Simulation summary

DFT (LDA) predicts that the (101) face of MoCo3Al2 (space group P4/mmm, tetragonal) (5.2-Å-thick slab) has a mean density of states in a window of roughly ±0.2 eV centred on EF of 0.857 states/eV per atom.

DFT-PBEsol predicts that Mn3Ge (space group Fm-3m, cubic) (remark: doubtful) has a cell volume per atom of 11 Å³ per atom.

DFT-HSE06 predicts that the (010) face of TiCoP (space group Pnma, orthorhombic) (3.5-Å-thick slab) has a work function Φ of 4.4 eV.

DFT-r2SCAN gives the (10-10) surface of Mg3La3Pd2In (space group P-62m) (13.0 Å film) an average distance from each atom to its closest neighbor of 2.885 angstrom, a geometric slab thickness excluding atomic radii of 12.05 angstrom and a minimum atomic pair distance r_min of 2.677 angstrom.

GLLB-SC gives B4P3Sb (space group I-42m, tetragonal) a me* of 0.31 m_e.

DFT-HSE06 gives a (100) thin film of K2MgGeSe4 (around 12 Å in thickness, indices relative to the ordered structure's axes) an electron affinity χ of 3.3 eV.

DFT-HSE06 gives the (001) face of Nb (niobium metal) (space group Cccm, orthorhombic) (4.8-Å-thick slab) a calculated band gap of 0.0 eV. Experiment gives bulk Nb (phase not stated) a band gap of 0 eV (a metal, no gap).

EAM (force field) predicts that Ag3Al5 (space group Cm, monoclinic) has a cell volume per atom of 17 Å³ per atom.

r2SCAN+rVV10 gives Ni_Ta (6-fold site) in Ta3B2 (space group P4/mbm, tetragonal) (substituted fraction x = 1/18) a substitution energy of 3.2 eV.

DFT-r2SCAN gives Ti3VN4 (space group Cmmm, orthorhombic) a cell parameter a of 5.934 angstrom, a unit cell dimension b of 8.398 angstrom and a cell length c of 2.972 angstrom.

vdW-DF-C09 predicts that MnIr5 (space group P2/m, monoclinic) has a magnetic moment per atom of 0.3 μB/atom.

DFT-PBEsol predicts that the (110) face of Ni3Cu (space group P4/mmm, tetragonal) (3.5-Å-thick slab) has a mean density of states in a window of roughly ±0.2 eV centred on EF of 1.629 states/eV per atom, a spin polarization around the Fermi energy of -76.28 % and a largest atomic spin magnetic moment of 0.771 Bohr magnetons.

DFT-r2SCAN gives Hf substituting for Ti in Ti2VO5 (space group C2/c) (1 in 8) a cell parameter a of 10.21 angstrom, a unit cell dimension b of 5.065 angstrom, a cell length c of 7.132 angstrom, an average distance from the dopant site to its 6 nearest neighbors of 2.084 angstrom and a ΔV_atom/V_atom of 1.920 %.

mBEEF predicts that Ca5Mg4Y (space group P4/mmm) has a mean density of states in a window of roughly ±0.4 eV centred on EF of 0.983 states/eV per atom.

DFT-PBEsol gives a neutral Pd-on-La antisite in La2Ir3PdAl4 (space group P-4m2) (40-atom cell, from the pure elements) a defect formation enthalpy ΔHf of 2.5 eV.

DFT-PBEsol predicts that Si_Ge (9-fold site) in Pd3Ni4Ge4 (space group Imm2, orthorhombic) (substituted fraction x = 1/12) has a substitution energy of -0.6 eV.

PET-MAD-S 1.6 (machine-learned potential) gives C_B in Sc2Rh5B2Si (space group P4/mbm, tetragonal) (substituted fraction x = 1/8) a substitution energy of 2.1 eV.

DFT (LDA) gives Ni_Ag in stannite Ag2CdGeSe4 (space group I-42m, tetragonal) (substituted fraction x = 1/10) a total spin magnetic moment of the cell of 1.074 Bohr magnetons and a largest atomic spin magnetic moment of 0.658 Bohr magnetons.

DFT-PBEsol predicts that Au_Ga in chalcopyrite copper gallium ditelluride (substituted fraction x = 1/8) has a substitution energy of 0.9 eV.

AM05 gives Ti2RhPtCu2Al2 (space group P-4m2, tetragonal) a mean density of states in a window of roughly ±0.4 eV centred on EF of 0.562 states/eV per atom.

DFT-HSE06 predicts that Cs2CaH4 (space group I4/mmm, tetragonal) has a cell parameter a of 4.607 angstrom, a cell length c of 15.55 angstrom, a volumetric mass density of 3.119 g/cm³, an average distance from each atom to its closest neighbor of 2.553 angstrom and a mean Cs–neighbor distance (9 nearest neighbors) of 3.245 angstrom. Experiment gives it a = 4.597, c = 15.528 Å (diffraction).

r2SCANh predicts that KB2BiO6 (space group P-1, triclinic) has a calculated band gap of 3.1 eV.

DFT-r2SCAN gives a (100) thin film of Rb3NiO2 (ca. 9 Å thick) a work function Φ of 1.9 eV.

r2SCAN+D3(BJ) predicts that a two-dimensional structure of SiSTe (space group P2_1/c, monoclinic) (2-layer) has an E_vac − E_VBM of 5.8 eV.

DFT-r2SCAN predicts that the (11-20) face of Mg2LaAu4Zn (space group R-3m, rhombohedral) (4.5-Å-thick slab) has a work function Φ of 3.9 eV.

DFT (LDA) predicts that Y3PS2 (space group P-3m1, trigonal) has a mean density of states in a window of roughly ±0.4 eV centred on EF of 0.371 states/eV per atom.

DFT-HSE06 predicts that Nb_Hf in ordered Hf0.5Ti0.5Te2 (space group Imma, orthorhombic) (substituted fraction x = 1/4) has a substitution energy of 1.9 eV.

optB86b-vdW gives a neutral H interstitial in GaAl3N4 (space group I-42m) (40-atom cell, from the pure elements) (remark: doubtful: it includes the strain energy of another functional's geometry) a defect formation enthalpy ΔHf of 3.4 eV.

DFT-r2SCAN gives ScHf5N5 (space group P-1, triclinic) a mean density of states in a window of roughly ±0.4 eV centred on EF of 0.309 states/eV per atom.

DFT-PBEsol gives V_I^{0} (site 1 of 2) in a sheet of TaOI2 (32 atoms per supercell) (remark: doubtful) a work function Φ of 3.8 eV.

DFT-PBEsol gives Be_Co in Fe2CoGe (space group F-43m, cubic) (substituted fraction x = 1/8) (remark: doubtful) a total spin magnetic moment of the cell of 38.75 Bohr magnetons.

DFT-PBEsol gives V_Ni^{0} (site 2 of 5) in NbNi14Zn (space group P4/mmm, tetragonal) (32-atom host supercell, chemical potentials taken from the elemental phases) a defect formation enthalpy ΔHf of 1.4 eV.